Simulation summary

[vdW-DF2] wurtzite SZn: bulk modulus B0 = 58 GPa; vs experimental value: bulk modulus = 76.4 GPa (single crystal)
[r2SCAN0, Reuss's bound, as under hydrostatic pressure] rhodochrosite (CMnO3) (space group R-3c): bulk modulus B0 = 112 GPa; vs experimental value: bulk modulus = 107 GPa (calcite structure, powder, 300 K, high-pressure energy-dispersive XRD)
[HSE06+D3] CInTi2 MAX phase: bulk modulus B0 = 162 GPa; vs experimental value: bulk modulus = 148 GPa (211 MAX phase, hexagonal, powder, 300 K, high-pressure synchrotron XRD in DAC)
[optB88-vdW] γ-CuI (space group F-43m): bulk modulus B0 = 41 GPa; vs experimental value: bulk modulus = 36.6 GPa (powder, high-pressure neutron diffraction)
[PET-MAD, Reuss's bound at 300 K, on a structure that the potential relaxed and DFT didn't] rock salt BrRb (space group Fm-3m): bulk modulus B0 = 11 GPa; vs experimental value: bulk modulus = 13 GPa (rocksalt, 293 K)
[MS2] alpha-Cr2Zr: bulk modulus B0 = 193 GPa; vs experimental value: bulk modulus = 162 GPa (C15)
[r2SCAN+D3] 312 MAX phase C2GeTi3: bulk modulus B0 = 195 GPa; vs experimental value: bulk modulus = 169 GPa (sound velocities)
[rVV10] natalyite (NaO6Si2V): bulk modulus B0 = 113 GPa; vs experimental value: bulk modulus = 114.7 GPa (single crystal, single-crystal XRD in diamond-anvil cell to 11 GPa)
[r2SCAN+D3] AuGa2 (space group Fm-3m): bulk modulus B0 = 96 GPa
[BLYP] NaOsO3 (space group Pnma): bulk modulus B0 = 145 GPa; vs experimental value: bulk modulus = 152 GPa (orthorhombic perovskite, synchrotron XRD compression to 41 GPa)
[PBE0] zircon GdO4V: bulk modulus B0 = 131 GPa; vs experimental value: bulk modulus = 114.6 GPa (powder, ultrasonic measurements)
[hybrid DFT (HSE06)] CSTi2 MAX phase: bulk modulus B0 = 199 GPa; vs experimental value: bulk modulus = 191 GPa (powder, synchrotron X-ray diffraction in a diamond anvil cell to 47 GPa)
[PBE+D3] η-TiNi3 (space group P63/mmc): bulk modulus B0 = 212 GPa
[RPBE] rock salt ClLi (space group Fm-3m): bulk modulus B0 = 27 GPa; vs experimental value: bulk modulus = 31.68 GPa (rock salt, 295 K, adiabatic, ultrasonic pulse)
[SCAN] AsYb (space group Fm-3m): bulk modulus B0 = 66 GPa; vs experimental value: bulk modulus = 85 GPa (295 K, synchrotron powder X-ray diffraction under pressure)
[r2SCAN, Reuss's bound at 300 K] scheelite-type F4LiLu: bulk modulus B0 = 86 GPa; vs experimental value: bulk modulus = 85 GPa (scheelite, 298 K, Birch-Murnaghan fit, synchrotron powder XRD)
[revPBE+D3] C15 Al2Ca: bulk modulus B0 = 63 GPa; vs experimental value: bulk modulus = 47 GPa
[DFT-PBE] Co3Al2Si3O12 (space group Ia-3d): bulk modulus B0 = 159 GPa
[revPBE+D3] rock-salt NaBr (space group Fm-3m): bulk modulus B0 = 23 GPa; vs experimental value: bulk modulus = 19.9 GPa (298 K)
[PBE+D3] rock salt PbTe: bulk modulus B0 = 43 GPa; vs experimental value: bulk modulus = 45.6 GPa (rock salt, 0 K, ultrasonic wave velocity in single crystal)
[r2SCANh] pyrite-type As2Pt: bulk modulus B0 = 160 GPa; vs experimental value: bulk modulus = 224 GPa (cubic pyrite, powder, synchrotron X-ray diffraction in diamond anvil cell)
[rVV10, Reuss's bound, as under hydrostatic pressure] beta-GaS (space group P6_3/mmc): bulk modulus B0 = 32 GPa; vs experimental value: bulk modulus = 37 GPa
[revPBE] cubanite (CuFe2S3): bulk modulus B0 = 59 GPa; vs experimental value: bulk modulus = 64 GPa (orthorhombic cubanite, powder, 300 K, XRD volume compression)
[vdW-DF-cx] crednerite CuMnO2: bulk modulus B0 = 120 GPa; vs experimental value: bulk modulus = 116 GPa (monoclinic distorted delafossite, powder, synchrotron XRD in diamond anvil cell)